Q: What does DFT (r2SCAN) give for La2IrO5 (I4/m) (at a pressure of 10 GPa)?
A: The relative volume change is -6.141 %.

Task: estimate the DFT-PBEsol result for Sc2Se3 (Fddd) (+1% (001) biaxial strain).
Answer: volume per atom 23.5 Å³ per atom

Task: estimate the DFT (r2SCAN) result for Nb3VSi2Sn2 (P-6m2).
Answer: mass per unit volume 6.986 g/cm³, average nearest-neighbor distance ⟨dNN⟩ 2.555 Å, lattice parameter along the a axis 3.626 Å, lattice constant c 26.02 Å and average V-site bond length (3 nearest neighbors) 2.398 Å

Q: What does DFT (LDA) give for C16H10HgN4S4 (C2) (remark: doubtful: it includes the strain energy of another functional's geometry)?
A: The enthalpy of formation is -0.02 eV/atom.

Task: estimate the BEEF-vdW result for GaAlBi2 (Pmm2) (+1.5% (001) biaxial strain) (remark: doubtful).
Answer: ΔE vs. the undeformed cell 2.445 meV atom⁻¹

Q: What does DFT (r2SCAN) give for LaCuO3 (Pm-3m)?
A: The density of states N(E) averaged over approximately EF ± 0.2 eV is 0.219 states/eV per atom.

Task: estimate the DFT (LDA) result for BaAu (Pnma) (uniaxial [010] strain of -0.75%).
Answer: volume per atom 30.7 Å³ per atom
Experiment gives unstrained BaAu (Pnma) a volume of 32.83 Å³/atom (diffraction).

Q: What does DFT (r2SCAN) give for WMo2Si2C5 (R3m)?
A: The density of states N(E) averaged over approximately EF ± 0.2 eV is 0.441 states/eV per atom.

Q: What does DFT-PBEsol give for YCo3 (R-3m) (uniaxial [0001] strain of +2.4%)?
A: The lattice parameter along the a axis is 4.864 Å, the lattice constant c is 24.62 Å, the mass per unit volume is 7.871 g/cm³, the average nearest-neighbor distance ⟨dNN⟩ is 2.527 Å, the min. Co–1NN distance is 2.415 Å and the first-shell Co bond distance (max.) is 2.541 Å.
Measurements on unstrained YCo3 (PuNi3 type, R-3m) find a = 5.005, c = 24.27 Å.

Q: What does DFT (r2SCAN) give for Ni8Zr5Ti3 (I4/mmm)?
A: The density of states N(E) averaged over approximately EF ± 0.4 eV is 1.062 states/eV per atom.

Task: estimate the DFT-PBEsol result for KVTe2O8 (C2/m).
Answer: volume per atom 16.4 Å³ per atom

Q: What does hybrid DFT (HSE06) give for Fe4InGaN2 (P-6m2)?
A: The density of states N(E) averaged over approximately EF ± 0.2 eV is 0.335 states/eV per atom, the electron spin polarization in an energy window around EF is -54.67 % and the maximum local spin moment is 3.578 μ_B.

Task: estimate the OFR2 result for Ba2AuCuAs2 (P-6m2) (at a pressure of 6 GPa).
Answer: density of states N(E) averaged over approximately EF ± 0.2 eV 0.089 states/eV per atom

Task: estimate the vdW-DF2 result for PdSe (P63/mmc).
Answer: volume per atom 21.4 Å³ per atom
As measured, PdSe (P42/mbc) has a volume of 19.50 Å³/atom (153 K, diffraction).

Task: estimate the r²SCAN+D3(BJ) result for Bi4SSe3Te2 (R3m).
Answer: mass per unit volume 7.454 g/cm³, average nearest-neighbor distance ⟨dNN⟩ 2.932 Å, lattice parameter along the a axis 4.208 Å, lattice constant c 59.28 Å and first-shell ⟨d⟩ at the Bi site 2.990 Å

Q: What does hybrid DFT (HSE06) give for Rb2ZnGeSe4 (P42/mcm)?
A: The total energy with respect to the I-42m-ordered phase is 153.3 meV atom⁻¹.